Calculated properties

Q: What does VASP (PBE) give for the Li–O center in Ga₁₇In₁₉N₃₆ (layer thickness 4 nm)?
A: The energy level above the valence-band maximum (VBM) is 0.2279 eV, the common logarithm of the Shockley–Read–Hall recombination lifetime is -4.97 s and the internal quantum efficiency at 1000 A/cm² is 36.1 %.

Task: estimate the r²SCAN result for a (0001)-oriented CsPd₃Hg₅ surface (P6/mmm).
Answer: surface formation energy 0.3 J/m2

Task: estimate the r²SCAN+rVV10 result for LiSrBi (Pnma).
Answer: magnetic moment 0.0 μB per atom

Q: What does GGA-PBE give for a (10-10)-oriented NaBaPt surface (P6₃/mmc)?
A: The vacuum work function is 2.5 eV.

Q: What does r²SCAN give for LaPdBi₂ (P4/nmm)?
A: The ΔEf is -0.8 eV/atom.

Task: estimate the r²SCAN result for In₂Zr₄N₅ (P-3m1).
Answer: ΔEf -1.5 eV/atom

Q: What does VASP (PBEsol) give for MoS₂–WS₂ alloy (5% WS₂) doped with Ta to 10^20.6 cm⁻³, grown at 800 °C, anion share 1 and a hydrogen partial pressure of 10^−4 bar, with a post-growth anneal at 675 °C (remark: hydrogen from H2 or its compound with the anion, whichever gives it the lower chemical potential)?
A: The log10 p (cm^-3) is 20.60, the acceptor energy level is 0.0986 eV and the chemical-potential supersaturation is 0.0702 eV.

Q: What does r²SCAN+rVV10 give for Na₃AuPo₂ (R-3c)?
A: The V/N is 32 A^3/atom.

Task: estimate the HSE result for Ca₃Mg₂Sb₂Te₂ (C2/c).
Answer: calculated Eg (direct) 1.72 eV

Task: estimate the r²SCAN, with faces that PET-OMat relaxed and DFT didn't result for GdAlSi (P-6m2) (face: (0 0 1)).
Answer: E_form (5 nm NP, MLFF-only slab relaxation) -0.504 eV/atom

Task: estimate the r²SCAN+rVV10 result for Ce2Th3N6H2 (R-3m).
Answer: density 8.83 g/cc, signed distance to the hull of all other phases (positive above) 37 meV/atom and cohesive energy Ec 6.29 eV/atom

In experiments on HfV2 (Fd-3m), the volume is 16.87 Å³/atom (diffraction).
Task: estimate the r²SCAN result for HfV2 (I41/amd).
Answer: V/N 17 A^3/atom

Q: What does HSE give for NiInAsO6 (P312)?
A: The calculated Eg (direct) is 3.26 eV.

Q: What does r²SCAN+rVV10 give for KPtBr3 (P21/c)?
A: The density is 5.18 g/cc, the signed distance to the hull of all other phases (positive above) is 101 meV/atom and the cohesive energy Ec is 3.23 eV/atom.

Task: estimate the r²SCAN result for Mg₂NiRh₂Sn₄ (P-3m1).
Answer: magnetic moment 0.0 μB per atom

Task: estimate the HSE result for Th2N2Se (P-3m1).
Answer: calculated band gap Eg 2.3 eV

Q: What does VASP (PBEsol) give for silicon doped with 1×10¹⁶ cm⁻³ boron and strained by +0.6%?
A: The Eb is 32.9 meV, the square root of the mean-square radius is 3.15 nm and the freeze-out temperature is 94.0 K.

Task: estimate the r²SCAN result for Cu2ScGeS4 (Cm).
Answer: density 4.27 g/cc, signed distance to the hull of all other phases (positive above) 86 meV/atom and DOS(EF) 0.33 per eV per atom

Q: What does PBEsol Born-Oppenheimer dynamics with relativistic knock-on kinematics give for GaN (Zn knock-on, strain −1%)?
A: The incident-electron energy threshold for knock-on damage is 328 keV.

Experiment gives HgAl2Se4 (I-4) a volume of 24.99 Å³/atom (diffraction).
Task: estimate the vdW-DF-cx result for defect chalcopyrite HgAl₂Se₄.
Answer: V/N 25 A^3/atom

Q: What does r²SCAN give for AgAuBe₆₈ (P-6)?
A: The ΔEf is 0.0 eV/atom.

Q: What does r²SCAN give for a (111)-oriented Mg₂Pt surface (Fddd)?
A: The surface formation energy is 1.2 J/m2.

Q: What does VASP (PBEsol, Makov-Payne) give for Al₃₈Ga₁₀N₄₈:S at a strain of −1%?
A: The depth of the (+/−) level is -0.435 eV and the E_opt is 0.386 eV.

Q: What does VASP (PBEsol) give for Ag Σ5(310) with B and C?
A: The grain boundary formation energy is -1.16 J/m2, the work of separation is 1.64 J/m2 and the grain boundary expansion is 0.722 Å.